Measurements on unstrained AgBi3S5 (C2/m) find a band gap of 0.6 eV (polycrystal, 295 K, diffuse reflectance absorption edge). HSE06 gives AgBi3S5 in C2/m (+3% biaxial strain in the (100) plane, other dimensions held) a calculated lowest direct band-gap energy E_dir of 1.115 eV.
TM predicts that Ag2BaMgO8V2 in P-3 has a calculated E_g of 2.73 eV.
PBEsol gives RuV10 in C2/m a Debye temperature Θ_D from the average sound velocity of 383.1 K.
rSCAN predicts that Li4HF3 in Pm-3m has a hole effective mass (harmonic mean over directions) of 2.148 mₑ.